## Pb1 Sr1 (space group Cmcm)
r2SCAN results
modulus of rigidity: 19.2 GPa
modulus of elasticity: 48 GPa

## Cl3 V1 (space group R-3c)
r2SCAN+rVV10 results
magnetic moment per atom: 0.50 μ_B/atom

## Pb2Au3I13 (space group R-3)
PBE results
density: 2.42 g/cm^3
decomposition energy ΔEd (compound minus competing phases): 4 meV/atom
E_coh per atom: 2.05 eV atom⁻¹

## Cr1 Mn3 O6 (space group Ia-3)
r2SCAN results
magnetic moment per atom: 0.00 μ_B/atom

## Cl6 Mg1 Pb1 Rb2 (space group Fm-3m)
r2SCAN+rVV10 results
formation energy: -2.02 eV atom⁻¹

## NaHgMnF6 (space group P21)
r2SCAN+U+rVV10 results
remark: the magnetic order is undecided
maximum local magnetic moment: 3.25 μ_B
saturation magnetisation μ_0M_s: 0.40 T
E(lowest non-FM order) − E(FM): 0.0 meV per magnetic atom

## Ce1 Rb1 Te2 (space group R-3m)
r2SCAN+rVV10 results
modulus of rigidity: 16.5 GPa
modulus of elasticity: 42 GPa

## Ag3 Br1 I2 (space group I4/mmm)
r2SCAN+rVV10 results
density: 6.85 g/cm^3
decomposition energy ΔEd (compound minus competing phases): 13 meV/atom
E_coh per atom: 2.63 eV atom⁻¹

## Cl6 Fe1 Zr1 (space group P-31c)
r2SCAN+rVV10 results
Cl2 release energy: 3.53 eV per molecule
relative mass loss Δm/m0 for the first Cl2 release step: 19.7 %

## As4 Cd2 Ge1 Si1 (space group I-4)
r2SCAN+rVV10 results
formation energy: -0.16 eV atom⁻¹

## Au1 Co1 Pd2 Sn4 (space group P2/m)
r2SCAN results
formation energy: -0.26 eV atom⁻¹

## K1 Na1 O3 Ti1 (space group C2/c)
r2SCAN results
compression modulus: 67 GPa

## Al1 H1 Li1 O5 P1 (space group P-1)
r2SCAN+rVV10 results
density: 3.05 g/cm^3
decomposition energy ΔEd (compound minus competing phases): -27 meV/atom
E_coh per atom: 5.43 eV atom⁻¹
observed: density = 3 g/cm³ (montebrasite, calculated from X-ray cell)

## Pd2TiBO5 (space group P4/nmm)
r2SCAN results
mean atomic volume: 10.5 Å3/atom

## Li5 O9 V4 (space group Cm)
r2SCAN+U results
density: 4.09 g/cm^3

## Mn5Co3Sb4 (space group P-42m)
r2SCAN results
density: 7.50 g/cm^3
decomposition energy ΔEd (compound minus competing phases): 52 meV/atom
E_coh per atom: 3.52 eV atom⁻¹
density of states at the Fermi level: 0.47 per eV per atom

## MnNb2O7 (space group C2/c)
r2SCAN results
maximum local magnetic moment: 2.46 μ_B
saturation magnetisation μ_0M_s: 0.00 T
E(lowest non-FM order) − E(FM): -6 meV per magnetic atom

## CaAl2Si2-type BaMg2As2
PBE results
calculated lowest direct bandgap: 1.41 eV

## Al12 Tc1 (space group Im-3)
r2SCAN results
magnetic moment per atom: 0.00 μ_B/atom

## Gd1 Rh1 (space group Pm-3m)
r2SCAN results
mean atomic volume: 20.5 Å3/atom
observed: volume = 20.27 Å³/atom (diffraction)

## Hf1 O2 (space group R-3)
HSE06 results
calculated bandgap energy: 6.14 eV
observed: Hf1 O2 (phase not stated): band gap = 5.6 eV (approximate, gate dielectric)

## Na2 O2 (space group P-62m)
HSE06 results
calculated bandgap energy: 3.95 eV

## VZn3 (space group Pm-3m), (100) surface
r2SCAN results
specific surface energy: 1.99 J/m2

## Li2Ca5 (space group R-3m)
r2SCAN+rVV10 results
magnetic moment per atom: 0.00 μ_B/atom

## Cd1 Cu2 Gd1 Mg4 (space group Immm)
r2SCAN results
magnetic moment per atom: 0.00 μ_B/atom

## Cs1 Rh1 S6 Sn2 (space group C2/m)
PBE results
calculated bandgap energy: 1.67 eV

## Cl5 Fe1 Li2 (space group C2/c)
r2SCAN+U results
mean atomic volume: 20.2 Å3/atom

## Na6LiF7 (space group R-3)
PBE results
density: 2.66 g/cm^3
E_coh per atom: 3.88 eV atom⁻¹

## P5N4Cl11 (space group P1)
r2SCAN+D4 results
magnetic moment per atom: 0.00 μ_B/atom

## Fe3 Li2 Nb1 O8 (space group Cc)
r2SCAN+U results
calculated lowest direct bandgap: 2.37 eV

## Co1 Cr1 Ga1 Ni1 (space group F-43m)
PBE results
magnetic moment per atom: 0.99 μ_B/atom

## perovskite CeTaN3 (space group Pnma)
PBE results
density: 9.41 g/cm^3
decomposition energy ΔEd (compound minus competing phases): -108 meV/atom
E_coh per atom: 6.96 eV atom⁻¹